| Formula | Space group | Case | Method | Theoretical band gap E$_{g}$ [eV] | lab value |
|---|---|---|---|---|---|
| Sr$_{2}$PtO$_{4}$ | Cmmm | constrained to the Ca$_{2}$PtO$_{4}$ lattice | B1WC | 2.32 | - |
| K$_{3}$F$_{2}$Cl | P$\bar{3}$m1 | - | HSE06 | 6.18 | - |
| MoCu$_{5}$ | Cmmm | constrained to the MoNi$_{5}$ lattice | PBEsol | 0.00 | - |
| BaS3 | P-421m | - | LDA | 1.31 | BaS3 (P-421m): band gap = 2.6 eV (film, 295 K, optical transmission) |
| PdGa$_{7}$ | Fm$\bar{3}$m | - | r2SCAN | 0.00 | - |
| Cs2AuCuSe2 | C2/m | - | DD-r2SCANH | 3.25 | - |
| WMnFeAl | F$\bar{4}$3m | +2% biaxial strain in (001), no Poisson relaxation | BEEF-vdW | 0.00 | - |
| Sc$_{4}$S | R$\bar{3}$m | at p = 2 GPa | PBEsol | 0.00 | - |
| HgCP$_{2}$ | P2$_{1}$/c | - | rVV10 | 0.61 | - |
| magnesium selenate | I$\bar{4}$ | +1.5% biaxial strain parallel to (001) | PBE0+SOC | 7.05 | - |
| BeZn$_{4}$SeTe$_{4}$ | Imm2 | - | r2SCAN | 1.90 | - |
| ordered In$_{0.5}$Ga$_{0.5}$N | Cm | - | LDA | 0.50 | In0.5Ga0.5N (alloy, wurtzite, P63mc): band gap = 1.75 eV (film, 295 K, optical absorption) |
| Mn2NiPt9 | P-3m1 | +2.4% biaxial strain in the (0001) plane, other dimensions held | HSE06 | 0.00 | - |
| Sr$_{2}$ZnN$_{2}$ | C2/m | - | PBEsol | 0.34 | - |
| Mg$_{2}$ZnO$_{3}$ | Immm | at p = 8 GPa | DD-RSH-CAM | 6.85 | - |
| aluminum monoxycarbide | R$\bar{3}$m | +2.25% biaxial strain parallel to (10$\bar{1}$0) | PBE0 | 2.16 | - |